DFT results

B2 Cr1 O6 Sr2 [C2/m] | r²SCAN+rVV10 | theoretical electronic band gap: 2.5 eV
calcium fluosilicate [P312], start: r²SCAN | GW (G₀W₀@r²SCAN) | theoretical electronic band gap: 13.1 eV
Al1 In1 Sb2 [R3m] | HSE06 | theoretical electronic band gap: 1.1 eV
Au1 In1 Se2 [I-42m] | HSE06 | theoretical electronic band gap: 2.3 eV
Ba2Mn4AsP3 [P4mm] | r2SCAN | theoretical electronic band gap: 0.5 eV
Mn2Hf3Ta2O13 [C2/m] | PBE | theoretical electronic band gap: 1.9 eV
Ge2 La2 O11 Ti2 [C2/m] | HSE06 | theoretical electronic band gap: 4.0 eV
B1 Mg4 N4 Na1 [R-3m] | HSE06 | theoretical electronic band gap: 2.0 eV
InNbO4 [P2/c] | DD-r²SCANH with spin-orbit coupling | theoretical electronic band gap: 5.6 eV
Ba3CrTe5 [P63/mcm] | r2SCAN | theoretical electronic band gap: 0.0 eV
Hf3BN [Cmcm] | r2SCAN | theoretical electronic band gap: 0.0 eV
Au2 Hg1 Se2 [C2/m] | HSE06+D3 | theoretical electronic band gap: 0.6 eV
Ba1 Li1 P7 [R3m] | r2SCAN | theoretical electronic band gap: 1.7 eV
Li2 Mn3 Te4 [I-42m] | HSE06 | theoretical electronic band gap: 2.5 eV
lithium aluminum diselenide [Pna21] | r²SCAN+rVV10 | theoretical electronic band gap: 3.8 eV [lab value: band gap 3.6 eV (powder, optical band gap)]
Ba1 P3 [C2/m] | r²SCAN+rVV10 | theoretical electronic band gap: 0.8 eV
Br2 I1 Zr1 [C2/m] | HSEsol | theoretical electronic band gap: 1.1 eV
Li2 Se3 Sn1 [Cc] | DD-r²SCANH with spin-orbit coupling | theoretical electronic band gap: 2.7 eV
Ba2MoO5 [Pnma] | r²SCAN+rVV10 | theoretical electronic band gap: 2.5 eV
K2 Se5 Tl8 [P1] | HSE06 | theoretical electronic band gap: 0.8 eV
TiV2C3 [P63/mmc] | r2SCAN | theoretical electronic band gap: 0.0 eV
S6 Sn2 Te1 [P-31m] | PBE | theoretical electronic band gap: 1.1 eV
Sr2ZnO2Br2 [P21/m] | HSEsol | theoretical electronic band gap: 3.9 eV
CuPt-ordered InGaP2 | r²SCANh | theoretical electronic band gap: 1.6 eV [lab value: band gap 1.85 eV (CuPt-ordered, 298 K, ordered alloy, smallest gap observed)]